Computed values

[BLYP] BST50 [Fm-3m], uniaxially strained by -3% along [111]: calculated Eg (direct) = 1.712 eV [experiment: BaSrTi2O6 (alloy, Pm-3m): smallest direct gap = 3.96 eV (film, optical transmittance)]
[DFT (LDA)] Y2LiNaSe4 [Cm]: calculated Eg (direct) = 1.404 eV
[HSE06@PBE] rutile zinc fluoride, uniaxially strained by +1.6% along [100], zero transverse strain: calculated Eg (direct) = 6.086 eV [experiment: unstrained ZnF2 (P42/mnm): band gap = 7.0 eV]
[mBJ] Ga2BAs3 [P3m1], pressure: 1.5 GPa: calculated Eg (direct) = 0.700 eV
[HSEsol] c-silicon: calculated Eg (direct) = 3.314 eV [experiment: smallest direct gap = 3.4 eV (300 K)]
[HSE06@PBE] cubic BaZrO3 [Pm-3m]: calculated Eg (direct) = 5.296 eV [experiment: smallest direct gap = 4.89 eV (cubic perovskite, UV-visible transmittance)]
[DFT (LDA)] ScNaO2 [I4_1/amd], pressure: 6 GPa: calculated Eg (direct) = 3.417 eV
[GLLB-SC] Al2InSb3 [P3m1]: calculated Eg (direct) = 1.472 eV
[DFT-PBE] YKS2 [R-3m]: calculated Eg (direct) = 3.050 eV
[HSE06@PBE] Zr2InAuO6 [Pmm2]: calculated Eg (direct) = 2.223 eV
[DFT-r2SCAN] HfSi2O6 [C2], lattice parameters set to TiSi2O6 values: calculated Eg (direct) = 5.914 eV
[DFT (LDA)] AlInSc3N5 [Imm2], biaxially strained by +1.5% in the (001) plane, cell otherwise fixed: calculated Eg (direct) = 1.176 eV
[HSEsol] AgCaAs [P6_3/mmc]: calculated Eg (direct) = 0.237 eV
[DFT-r2SCAN] SnCdHgSe3 [P3m1]: calculated Eg (direct) = 0.846 eV
[GLLB-SC] LiAgP2S6 [C2], -1.5% biaxial strain in the (010) plane: calculated Eg (direct) = 2.820 eV
[DFT-HSE06] 3C-SiC [F-43m], +3% biaxial strain in the (111) plane: calculated Eg (direct) = 5.434 eV [experiment: unstrained SiC (cubic, F-43m): smallest direct gap = 6.0 eV (300 K)]
[HSE06@PBE] gamma-tungsten trioxide, biaxially strained by +2% in the (001) plane, cell otherwise fixed: calculated Eg (direct) = 2.874 eV [experiment: unstrained WO3 (P21/c): smallest direct gap = 3.5 eV (direct optical gap, photoelectrochemical)]
[DFT-HSE06] CuAu-ordered Ga2SbAs [P-4m2], at 4 GPa: calculated Eg (direct) = 0.559 eV [experiment: GaAs0.5Sb0.5 (alloy, F-43m) at ambient pressure: band gap = 0.81 eV]
[DFT-HSE06] InSc2YN4 [P2/m], [100]–[010] shear strain: +3%: calculated Eg (direct) = 1.823 eV
[HSEsol] Zn3CaS3Se [P3m1]: calculated Eg (direct) = 2.747 eV
[DFT (LDA)] potassium lutetium sulfide [R-3m], pressure: 0.5 GPa: calculated Eg (direct) = 2.757 eV
[DFT (LDA)] AlInO3 [Cm], lattice parameters set to GaAlO3 values: calculated Eg (direct) = 2.118 eV
[optB88-vdW] Hf3S4Se2 [P-3m1], +1% biaxial strain parallel to (0001): calculated Eg (direct) = 1.374 eV
[HSE06@PBE] Sn7PbO8 [Cm]: calculated Eg (direct) = 2.077 eV
[DFT-HSE06] WCrO6, sheet, on the lattice of WMoO6 (remark: doubtful): calculated Eg (direct) = 2.385 eV
[GW (G₀W₀@PBE)] ordered AlSe0.25S0.75 [Pm]: calculated Eg (direct) = 2.903 eV
[WC] hafnium oxide [P4_2/nmc], +1.5% biaxial strain parallel to (001): calculated Eg (direct) = 4.399 eV [experiment: unstrained HfO2 (phase not stated): smallest direct gap = 5.9 eV]
[DFT (LDA)] ferroelectric sodium nitrite, uniaxially strained by +1.6% along [010]: calculated Eg (direct) = 2.404 eV [experiment: unstrained NaNO2 (Imm2): optical gap = 3.14 eV (293 K)]
[HSE06@PBE] magnesium orthogermanate [P-3m1]: calculated Eg (direct) = 5.120 eV [experiment: Mg2GeO4 (spinel, Fd-3m): optical gap = 5.1 eV (film, spectroscopic ellipsometry)]
[HSE06@PBE] Mg2Na2CS [P4mm], +0.75% biaxial strain parallel to (001): calculated Eg (direct) = 1.600 eV
[PW91] Mo2WS4TeSe, 2D form: calculated Eg (direct) = 1.680 eV
[HSE06@PBE] GeSi5 [P3m1]: calculated Eg (direct) = 2.090 eV